Calculated properties

crystal & symmetry & system & functional & remark & result & experiment \\
\hline
BaTa2O5F2 & I4/mmm & - & HSE06 & - & calculated E$_{gap}$ 3.66 eV & - \\
LiPd2Si & Fm-3m & compare: mixture & PBEsol against the same mixture & - & ΔE vs. competing-phase mixture (PBEsol) -32 meV atom⁻¹ & - \\
ScAsS & #129 & - & PBE & - & density 4.58 g/cc; energy above the convex hull of competing phases 39 meV atom⁻¹; cohesive energy per atom 4.73 eV per atom; total DOS at the Fermi energy 0.084 per eV per atom & - \\
lead aluminum osmium oxide (Pb$_2$AlOsO$_6$) & #225 & - & r²SCAN & - & cell volume per atom 11.8 Å³ per atom & - \\
calcium cobalt iron oxide (Ca$_3$Co$_3$Fe$_2$O$_{12}$) & #6 & - & r2SCAN+U & - & formation energy per atom -1.81 eV per atom & - \\
BaTbAgTe3 & Cmcm & - & r²SCAN & - & formation energy per atom -1.50 eV per atom & - \\
nickel manganese chromium oxide (NiMnCrO$_4$) & #74 & - & r2SCAN+U & the magnetic order is undecided & net magnetic moment μ 0.71 Bohr magnetons per atom & - \\
barium copper thorium selenide (BaCu$_2$ThSe$_4$) & #8 & - & r2SCAN+rVV10 & - & density 6.30 g/cc; energy above the convex hull of competing phases 45 meV atom⁻¹; cohesive energy per atom 4.88 eV per atom & - \\
BiTeI & #156 & - & vdW-DF3-opt2 & - & density 6.78 g/cc; energy above the convex hull of competing phases -32 meV atom⁻¹ & density 6.91 g/cm³ \\
rubidium copper fluoride (RbCu$_2$F$_7$) & #125 & - & r²SCAN & - & maximum magnetic moment on an individual atom 1.10 Bohr magnetons; magnetization 0.00 T; FM stabilisation energy against the most favourable competing order -262 meV per magnetic atom & - \\
sodium barium germanide (Na$_2$BaGe$_4$) & #1 & - & r²SCAN & - & net magnetic moment μ 0.00 Bohr magnetons per atom & - \\
sodium fluoride (NaF) & #65 & - & r²SCAN & - & cell volume per atom 12.7 Å³ per atom & NaF (Fm-3m): volume 12.44 Å³/atom (303 K, diffraction) \\
ThSi2-type BaGe$_2$ & - & - & r²SCAN & - & density 5.54 g/cc; energy above the convex hull of competing phases 50 meV atom⁻¹; total DOS at the Fermi energy 0.36 per eV per atom & density 5.6 g/cm³ (alpha-ThSi2 type, high-pressure phase, measured density) \\
AgSbTe$_2$ & #166 & - & HSE06 & - & density 7.11 g/cc; energy above the convex hull of competing phases 28 meV atom⁻¹ & AgSbTe2 (Fm-3m): density 7.12 g/cm³ (composition possibly Ag19Sb29Te52) \\
Li2LaAgP2 & P3m1 & - & r2SCAN+rVV10 & - & net magnetic moment μ 0.00 Bohr magnetons per atom & - \\
LiHB$_2$O$_4$ & #7 & - & r²SCAN & - & cell volume per atom 7.1 Å³ per atom & - \\
LaThO2N & P3m1 & - & r²SCAN & - & density 8.52 g/cc; energy above the convex hull of competing phases 31 meV atom⁻¹; cohesive energy per atom 7.15 eV per atom & - \\
lithium iridium sulfide (LiIrS$_2$) & #164 & - & HSE06 & - & calculated E$_g$ (direct) 2.38 eV; density 6.94 g/cc & - \\
Zr3Os3SiB2 & P-62m & - & r²SCAN & - & density 11.53 g/cc; energy above the convex hull of competing phases 89 meV atom⁻¹; cohesive energy per atom 7.21 eV per atom; total DOS at the Fermi energy 0.31 per eV per atom & - \\
MnNBr & #59 & - & r2SCAN+rVV10 & - & formation energy per atom -0.57 eV per atom & - \\
filled skutterudite CeFe4As12 & - & non-spin-polarized & r²SCAN & - & shear modulus G 104 GPa; Young modulus 247 GPa & - \\
NaZnGa & Cmcm & - & r²SCAN & - & cell volume per atom 18.5 Å³ per atom & - \\
Bi$_2$PtO$_2$Br$_4$ & #11 & - & r2SCAN+rVV10 & - & formation energy per atom -0.92 eV per atom & - \\
mercury rhenium oxide (Hg$_4$ReO$_4$) & #70 & - & r²SCAN & - & cell volume per atom 25.2 Å³ per atom & - \\
zinc beryllium nitride (ZnBe$_2$N$_2$) & #139 & - & r2SCAN+rVV10 & - & average sound velocity v$_m$ 2.19 km/s; highest acoustic velocity v$_{max}$ over all propagation directions 11.38 km/s; minimum sound velocity over all directions 0.67 km/s; polycrystalline acoustic impedance 27.1 MRayl; amorphous limit of the lattice thermal conductivity at 300 K from the Cahill model 1.28 W/m-K & - \\
Co-Pd-Pt compound Co$_2$Pd$_2$Pt & #139 & - & r²SCAN & - & maximum magnetic moment on an individual atom 2.23 Bohr magnetons; magnetization 0.89 T; abs((N_↑ − N_↓)/(N_↑ + N_↓)) at E$_F$ 58 %; FM stabilisation energy against the most favourable competing order 30 meV per magnetic atom & - \\
ordered AgSe$_{3.5}$S$_{5.5}$ & #1 & - & PBE & - & formation energy per atom 0.03 eV per atom & - \\
Li3NiF5 & R3m & - & r2SCAN+U & - & maximum magnetic moment on an individual atom 1.76 Bohr magnetons; magnetization 0.00 T; FM stabilisation energy against the most favourable competing order -1 meV per magnetic atom & - \\
PbPtSe & Pca21 & - & r2SCAN+rVV10 & - & shear modulus G 50 GPa; Young modulus 131 GPa & - \\
potassium copper oxide (K$_4$Cu$_3$O$_6$) & #8 & - & r²SCAN & - & density 3.32 g/cc; energy above the convex hull of competing phases 1 meV atom⁻¹; cohesive energy per atom 3.67 eV per atom & - \\
C$_3$O$_3$N$_3$Br$_3$ & #42 & - & r2SCAN+D4 & - & cell volume per atom 17.6 Å³ per atom & - \\
scandium nickel antimonide (Sc$_3$Ni$_4$Sb$_4$) & #121 & - & PBE & - & density 6.35 g/cc; energy above the convex hull of competing phases 152 meV atom⁻¹; cohesive energy per atom 4.47 eV per atom; total DOS at the Fermi energy 0.86 per eV per atom & - \\